| compound | space group | system | method | remark | result | measured |
|---|---|---|---|---|---|---|
| cubic BiAgCs2Br6 | - | at 1.5 GPa | PET-MAD-S 1.6 (machine-learned potential) | - | volume 34.4 Å³ per atom | - |
| FeTa | Pm-3m, #221 | spins tetrahedral | DFT-r2SCAN | - | net moment 0.00 μB per atom | - |
| Cu8Co3 | C2/m, #12 | - | DFT-PBEsol | - | mean distance from the Cu site to its 12 nearest neighbours 2.506 Å | - |
| Sr | Im-3m | +0.75% biaxial strain in the (111) plane | PET-OMAD-S (machine-learned potential) | - | volume 51.8 Å³ per atom | unstrained Sr (Fm-3m): volume = 56.32 Å³/atom (diffraction) |
| Cu2HPS4 | P1, #1 | - | DFT (LDA) | doubtful | mean electron mass 0.50 electron masses | - |
| Al2CoRh | Pm-3m, #221 | - | DFT-r2SCAN | - | density of states within about 0.4 eV of the Fermi level 0.265 states/eV per atom; spin polarisation near the Fermi level 39.63 %; largest spin moment on one atom 0.740 μB | - |
| Ga5FeNb | P4/mmm, #123 | - | PET-OMat-S (machine-learned potential) | - | volume 15.8 Å³ per atom | - |
| SnTeSe4 | C2/m, #12 | - | HSE06+D3(BJ) | - | calculated band gap 0.50 eV | - |